Calculated properties

Ca9Si5(11-20) surface in P63/m by RPBE → ΔE_O (RPBE) -2.23 eV
YAsS in Pnma, neutral V_{As}, As-rich limit by r²SCAN+rVV10 → defect formation enthalpy ΔHf 1.3 eV
Ba2MnB6O12 in R-3, neutral O vacancy, O-rich by r²SCAN → defect formation enthalpy ΔHf 5.9 eV
Sc5ZrN6 in C2/m by r²SCAN → D_calc 4.83 g/cm3, ΔE vs. competing phases -8 meV per atom, cohesive energy 6.72 eV atom⁻¹, total DOS at the Fermi energy 0.13 per eV per atom
LaNiBN in P4/nmm by r²SCAN → total magnetic moment per atom 0.0 μ_B/atom
Sc6In2O(311) surface in Fm-3m by r²SCAN → γ_surf 1.4 J/m²
Na2PbI4 in Cmmm by HSE → calculated energy band gap 3.6 eV
ferberite (FeWO4) by r²SCAN+rVV10 → maximum on-site magnetic moment 3.40 Bohr magnetons, magnetization 0.00 T, energy change from FM to the most stable non-FM ordering -22 meV per magnetic atom [lab value: ordered moment = 4.75 μB (for Fe, 30 K, neutron powder diffraction)]
NbWS4 in Pm by rev-vdW-DF2 → D_calc 6.07 g/cm3, ΔE vs. competing phases 6 meV per atom, total DOS at the Fermi energy 0.42 per eV per atom
BaAu5 in P6/mmm, neutral V_{Au} by r²SCAN → change in net magnetic moment per vacancy 0.00 Bohr magnetons
Ho5Tl3(0001) surface in P63/mcm by r²SCAN → work function Φ 3.1 eV
FeIrSb4C6O6F26 in P1 by r²SCAN+rVV10 (remark: the magnetic order is undecided) → maximum on-site magnetic moment 3.73 Bohr magnetons, magnetization 0.09 T, energy change from FM to the most stable non-FM ordering 0.0 meV per magnetic atom
Fe2CoGa4(001) surface in C2/m by r²SCAN → r2SCAN E_ads(NH3, molecular) -0.77 eV
Bi3InTe6 in R3m by rev-vdW-DF2 → E_f -0.2 eV atom⁻¹
Tl2Cu2Hf3Se8 in C2/m by a search for surface states (r²SCAN) (remark: a narrow gap among heavy atoms, without spin-orbit coupling) → calculated extension of empty surface states into the gap from the conduction band edge 0.00 eV, calculated extent of occupied surface states into the band gap 0.00 eV, calculated combined extension of occupied and unoccupied surface states into the gap 0.00 eV
HfTa2C3 in P-3m1 by GGA-PBEsol → shear modulus μ 225 GPa, modulus of elasticity in tension 544 GPa